r2SCAN run on Ti2Ta2Co5Ni (P4mm) finished: net magnetic moment μ = 0.6 μB/atom
WC run on Sn2Cr4CN (P-3m1, no. 164) finished: net magnetic moment μ = 0.5 μB/atom
rSCAN run on Mn2CaAs2 (P-3m1, no. 164), (0001) plane strained biaxially by +1% finished: net magnetic moment μ = 0.0 μB/atom
rev-vdW-DF2 run on MnBePCl (Cm, no. 8) finished: net magnetic moment μ = 0.0 μB/atom
PBE run on NiPdCoFe (Pmmm, no. 47), -1% axial strain in the [100] direction finished: net magnetic moment μ = 1.4 μB/atom; vs expt.: unstrained Fe0.25Co0.25Ni0.25Pd0.25 (alloy, Fm-3m): saturation moment per atom 1.478 μB (magnetization isotherm at 50 K)
PBE run on Al4CoRhNb2 (R-3m, no. 166), pressure: 12 GPa finished: net magnetic moment μ = 0.6 μB/atom
PBE run on CoAu2InSn (P3m1) finished: net magnetic moment μ = 0.3 μB/atom
PBE run on NiCuMnFe (Pmmm, no. 47), lattice parameters set to FeMnPdNi values finished: net magnetic moment μ = 1.8 μB/atom
r2SCAN run on NiMnSe2 (R-3m, no. 166) finished: net magnetic moment μ = 1.4 μB/atom
PBE run on CuCo5 (P-3m1, no. 164), (0001) plane strained biaxially by -1.6% finished: net magnetic moment μ = 1.3 μB/atom
PBEsol run on V2STe2 (P-6m2, no. 187), AFM, alternating (0001) planes finished: net magnetic moment μ = 0.2 μB/atom
PBE+U run on MoVCsO6 (Imma, no. 74) finished: net magnetic moment μ = 0.0 μB/atom